When orthorhombic ZrCu₂Ni₂Ga in Imm2 ((001) in-plane biaxial strain of -1%) is calculated with HSE12, the volume is 13.2 Å³ per atom.
When Cu2CoCrO4 in C2/m (-1.2% biaxial strain in the (001) plane) is calculated with PET-OMat-S (machine-learned potential), the volume is 10.6 Å³ per atom.
When tetragonal HfTaNbC₃ in P4mm is calculated with r²SCAN, the volume is 11.6 Å³ per atom.
We ran MACE-MPA-0 (machine-learned potential) on orthorhombic CaPtPb₂O₆ in Cmmm (+4.5% uniaxial deformation along [100]) and found that its volume is 15.2 Å³ per atom.
We ran DFT-LDA on orthorhombic ordered Mg₀.₈Zn₀.₂O in Immm ((010) in-plane biaxial strain of -1%) and found that its volume is 9.1 Å³ per atom.
We ran r²SCAN on La2RhCuC in P4/mmm and found that its volume is 21.8 Å³ per atom.
We ran PET-OMAD-S (machine-learned potential) on rhombohedral Nb₃W₂Mo₂ in R-3m and found that its volume is 16.3 Å³ per atom.
When NaSbOCl4 in C2/m is calculated with DFT-LDA, the volume is 21.2 Å³ per atom.
We ran SevenNet-0 (machine-learned potential) on CrB-type CaSi and found that its volume is 23.7 Å³ per atom. Experiment gives CaSi (Cmcm) a volume of 24.22 Å³/atom (diffraction).
When double perovskite Sr₂AlTaO₆ in Fm-3m is calculated with HSE, the volume is 11.8 Å³ per atom.
When rhombohedral ordered Ba₀.₅Ca₀.₅Se in R-3m is calculated with r2SCAN-L, the volume is 30.8 Å³ per atom.
We ran rVV10 on trigonal ZrNb₂ReS₈ in P3m1 ((0001) in-plane biaxial strain of -1.6%) and found that its volume is 19.8 Å³ per atom.